First-principles data

cubic perovskite KPaO₃; r²SCAN; crystal density 6.39 g/cm^3; ΔE vs. competing phases -63 meV/atom; cohesive energy per atom 6.52 eV per atom
TlPb₂Se₃ (P3̄m1); r2SCAN+rVV10; crystal density 8.36 g/cm^3; ΔE vs. competing phases 35 meV/atom; cohesive energy per atom 3.31 eV per atom; Fermi-level density of states 0.51 per eV per atom
high-temperature Ru₂Ge₃, (112) slab; r²SCAN; γ_surf 1.8 J/m^2
palladium (Pd) (Fm3̄m); r²SCAN; average volume per atom 15 Å³/atom [observed: volume 14.71 Å³/atom (diffraction)]
FeB-type hafnium monosilicide; r2SCAN+rVV10; intermediate-to-maximum principal plasma frequency ratio 0.96; solar-weighted absorptance of a planar surface 45 %; luminous transmittance in daylight (10 nm film) 26 %; plasmonic FOM (−Re ε/Im ε) at 633 nm 0.00; spectral reflectance at 633 nm 54 %; absolute reflectance anisotropy between polarizations at 633 nm 0 points
ZrW₇ (P4/mmm); r²SCAN; E_form 0.0 eV per atom
B3 magnesium telluride, temperature: 300; Boltzmann equation in r2SCAN; Tr(κ_L)/3 at room temperature from DFT (r2SCAN) and the Boltzmann transport equation 18.07 W/mK; lattice thermal conductivity along the least conductive direction at room temperature (BTE, r2SCAN) 18.07 W/mK; lattice thermal conductivity anisotropy ratio κ_max/κ_min at room temperature (BTE, r2SCAN) 1.00; average phonon broadening relative to mode frequency at room temperature from the BTE with the r2SCAN functional 0.78 %; relative coherence contribution to the lattice thermal conductivity at room temperature (BTE, r2SCAN) 0.63 %
Ti₅Bi₄ (I4/m); r²SCAN; average volume per atom 24 Å³/atom
KCaV₂F₉ (C222₁); r2SCAN+U (remark: the magnetic order is undecided); magnetic moment 0.0 μB/atom
CuAu-I ordered InGaAs2 (P-4m2); HSE; κ_ph(300 K) along a from HSE06 Boltzmann transport calculations 23.39 W/mK; b-axis lattice thermal conductivity at room temperature (HSE06, phonon BTE) 23.39 W/mK; κ_L along c at room temperature (HSE06, phonon BTE) 19.96 W/mK; phonon mean free path at 50% cumulative lattice thermal conductivity at room temperature (BTE, HSE06) 239.7 nm; κ_L,avg (300 K, isotopically pure, BTE, HSE06) 22.36 W/mK; 4-phonon scattering normalised by total scattering for heat-transporting modes at room temperature (phonon Boltzmann equation, HSE06 hybrid DFT) 10.8 % [observed: In0.5Ga0.5As (alloy, F-43m): thermal conductivity 0.05 W/(cm K) (polycrystal, lattice part, minimum of the alloy series)]
tialite (aluminium titanate); HSE; phonon mean free path at 50% cumulative lattice thermal conductivity at room temperature (BTE, HSE06) 103.7 nm; 4-phonon scattering normalised by total scattering for heat-transporting modes at room temperature (phonon Boltzmann equation, HSE06 hybrid DFT) 9.8 %
Ag2CuSbSe4 (I-4); r²SCAN; E_form -0.2 eV per atom
MnAl3 (I4/mmm), (112) surface; r²SCAN; γ_surf 0.9 J/m^2
Ba3InRu2O9 (P63/mmc), j: 0.1, double counting: following, bands: r2scan, kelvin: 600; r2SCAN+DMFT at 600 K with J = 0.1 eV; relative change in resistivity for a tenfold reduction in the assumed scattering rate 30 %; paramagnetic-state electron thermal conductivity at 600 K from dynamical mean-field theory 1.2 W/mK
SrMn₂O(PO₄)₂ (C2); Boltzmann equation in r2SCAN+U (remark: without scattering by spins); κ_L,max/κ_L,min at room temperature from the r²SCAN+U phonon BTE 2.92; lattice thermal conductivity along the least conductive direction at room temperature (BTE, r2SCAN+U) 1.19 W/mK; average lattice thermal conductivity at room temperature (r2SCAN+U) 2.29 W/mK
sulvanite Cu3VS4 (P-43m); r²SCAN; bulk elastic modulus 47 GPa